DFT results

1. ZrTiO4 (Pmn21): DFT-PBEsol (remark: doubtful: it includes the strain energy of another functional's geometry) ΔH$_f$ -3.21 eV/atom [lab value: ZrTiO4 (orthorhombic alpha-PbO2 type, disordered, Pbcn): formation enthalpy = -2015 kJ/mol, or -3.481 eV/atom (powder, 298 K, oxide-melt solution calorimetry with tabulated oxide enthalpies)]
2. SnS$_2$ (I$\bar{4}$2d): HSE06@PBE calculated lowest direct bandgap 2.853 eV [lab value: SnS2 (CdI2 type (C6), P-3m1): smallest direct gap = 2.88 eV (direct transition, optical absorption)]
3. (010)-oriented TiWAl$_4$ surface (Amm2), 3.9 Å thick film: r²SCAN+SOC (remark: doubtful: it includes the strain energy of another functional's geometry) γ$_{surf}$ 1.95 J/m²
4. HfTiSi$_3$Ge (Cm), neutral titanium vacancy (site 2 of 2), 24 atoms/cell: BLYP density of states within about 0.4 eV of the Fermi energy 0.306 states/eV per atom
5. Cd$_3$Zn$_3$S$_4$Se$_2$ (P3m1): WC calculated largest energy gap near the Fermi level 0.724 eV, calculated ε(lowest unoccupied) − ε(highest occupied) 0.724 eV
6. fcc Cu, gold at a substitutional site, on 1 of 27 sublattice sites: DFT-PBEsol (remark: doubtful: it includes the strain energy of another functional's geometry) substitution energy E$_{sub}$ 0.01 eV
7. Ge5Si (Imm2), (010) surface, 18.2 Å film, hydrogen-capped: DFT-PBE EA 3.89 eV
8. (11$\bar{2}$0)-oriented theta-TaN surface (P$\bar{6}$m2), 8.8 Å thick film: DFT-PBEsol γ$_{surf}$ 3.48 J/m²